DFT results

tetragonal ScPrSb (space group I4/mmm, no. 139) / PBEsol+SOC / magnetization M: 1.24 Bohr magnetons per atom
C4N5S3 (space group P-1), +2% biaxial strain in the (100) plane / rVV10 / average volume per atom: 13.8 Å³ per atom [measured: unstrained C4N5S3 (P-1): volume 14.26 Å³/atom (293 K, diffraction)]
Pd8CuAgIn6 (space group I4/mmm) / SevenNet-l3i5 (machine-learned potential) / elastic tensor component C11: 158.7 GPa / elastic tensor component C12: 83.25 GPa / elastic tensor component C13: 113.6 GPa / elastic tensor component C33: 152.1 GPa / elastic tensor component C44: 26.78 GPa
trigonal BiInKH (space group P3m1, no. 156) / LDA (remark: doubtful: the gap is so narrow that the bands may be inverted) / electron band mass: 0.04 mₑ
tetragonal Hg3BeS4 (space group I-42m, no. 121) / WC / calculated direct gap Eg,dir: 0.357 eV
rhombohedral Ni2IrSi4 (space group R-3m, no. 166) / r2SCAN / mean density of states in a window of roughly ±0.2 eV centred on EF: 0.292 states/eV per atom / GH: 74.98 GPa / E_VRH: 197.1 GPa / elastic tensor component C11: 256.3 GPa / elastic tensor component C12: 170.7 GPa / elastic tensor component C13: 90.15 GPa
Rb2SrSn2Se4 (space group C2/m) / PBEsol / calculated band gap: 0.67 eV
cubic BiScPb2O6 (space group Fm-3m, no. 225) / r2SCAN / electron band mass: 0.44 mₑ
stannite SnHgCu2Te4, biaxially strained by -1.5% in the (100) plane / PBE0 / calculated band gap: 0.89 eV
monoclinic C4H3N3 (space group Pc, no. 7), under uniaxial strain of +1.5% in the [001] direction / r2SCAN+D3(BJ) / average volume per atom: 10.4 Å³ per atom [measured: unstrained C4H3N3 (Pc): volume 10.74 Å³/atom (158 K, diffraction)]
trigonal HgZn7Se7Te (space group P3m1, no. 156), under uniaxial strain of +1% in the [0001] direction / r2SCAN / average volume per atom: 24.4 Å³ per atom
monoclinic AlCdCuSe3 (space group Cm, no. 8), same cell size and shape as CuCdAlS3 / HSE06 / calculated direct gap Eg,dir: 1.959 eV
tetragonal Rb2Cd2SbBi (space group P4mm, no. 99), same cell size and shape as Rb2Cd2AsBi / r2SCAN / avg. NN distance rNN: 3.184 angstrom / avg. NN distance at the Sb site (4 neighbors): 2.958 angstrom
trigonal Mn2TiSe6 (space group P-3m1, no. 164), pressure: 1 GPa / r2SCAN+rVV10 / unit cell dimension a: 3.547 angstrom / unit-cell edge length c: 17.18 angstrom / density ρ: 5.600 g/cm3 / avg. NN distance rNN: 2.500 angstrom / minimum first-shell distance around Ti: 2.549 angstrom / longest Ti–neighbour distance in the first coordination sphere: 2.549 angstrom
3R-WS2 (space group R3m) / LDA / calculated band gap: 1.07 eV [measured: optical gap 2.07 eV (3R)]
CTe2 (space group P42/mnm) / HLE16 (remark: doubtful) / hole effective mass (harmonic mean over directions): 1.285 mₑ
bismuth iridate pyrochlore, biaxially strained by -1.5% in the (111) plane / PBEsol / R at 589 nm: 15.24 % / n(589 nm): 2.156 / Im(ñ) at 589 nm: 0.463 / n(193 nm): 1.732 / Im(ñ) at 193 nm: 1.734
Eu3SnZnTe5 (space group R3m), at 1 GPa / PBEsol / average volume per atom: 29.8 Å³ per atom
tetragonal MnNb8 (space group I4/mmm, no. 139) / r2SCAN / average volume per atom: 17.1 Å³ per atom
In2Ga3AsSb4 (space group R3m) / PET-OMat-S (machine-learned potential) / softest optical mode frequency at q = 0 (negative if unstable): 26.67 1/cm
Cd2ZnSe2Te (space group P3m1) / MACE-MPA-0 (machine-learned potential) / elastic tensor component C44: 14.05 GPa / Poisson's ratio (Voigt–Reuss–Hill average): 0.330 / isotropic aggregate VP: 3.464 km/s / speed of sound (shear waves, polycrystal): 1.744 km/s / θD from the mean sound velocity: 187.4 K
CdSe (space group P63/mmc) / optB88-vdW / average volume per atom: 24.2 Å³ per atom [measured: CdSe (P63mc): volume 28.05 Å³/atom (diffraction)]
monoclinic GaAlAg2O4 (space group C2/m, no. 12) / MACE-MPA-0 (machine-learned potential) / bulk modulus B0: 148 GPa
hexagonal PbCuLa3S7 (space group P63, no. 173) / HSE06 / E_f: -1.63 eV atom⁻¹
Mg2Zr4CN (space group P-3m1) / HSE06 / calculated band gap: 0.00 eV
tetragonal VNbCu6Te8 (space group P-4m2, no. 115) / PBEsol / electron band mass: 1.13 mₑ
rhombohedral RhCs3F6 (space group R-3, no. 148) / HSE06 / calculated band gap: 4.73 eV
tetragonal Mn2LaSi2C (space group P4/mmm, no. 123), FM state / BLYP / average volume per atom: 14.8 Å³ per atom
orthorhombic Au2SiSe3 (space group Cmc21, no. 36) / r2SCAN / optical absorption threshold at 10 per micron: 2.693 eV / R at 589 nm: 25.72 % / n(589 nm): 3.054 / Im(ñ) at 589 nm: 0.101 / n(193 nm): 1.855 / Im(ñ) at 193 nm: 1.809
CaAg (space group Pm-3m) / HSE12s+SOC / mean density of states in a window of roughly ±0.2 eV centred on EF: 0.650 states/eV per atom / ⟨vF⟩: 6.827 10⁵ m/s / GH: 15.14 GPa / E_VRH: 39.37 GPa / elastic tensor component C11: 50.04 GPa / elastic tensor component C12: 24.17 GPa
orthorhombic Cr2Zr2CN3 (space group Imm2, no. 44) / PBEsol / density ρ: 6.830 g/cm3 / avg. NN distance rNN: 2.012 angstrom / unit cell dimension a: 2.984 angstrom / length of lattice vector b: 11.32 angstrom / unit-cell edge length c: 4.899 angstrom / avg. NN distance at the Cr site (6 neighbors): 2.041 angstrom
cubic InPd3 (space group Pm-3m, no. 221), under uniaxial strain of -0.8% in the [111] direction / HSE06 / mean density of states in a window of roughly ±0.2 eV centred on EF: 0.417 states/eV per atom / ⟨vF⟩: 6.495 10⁵ m/s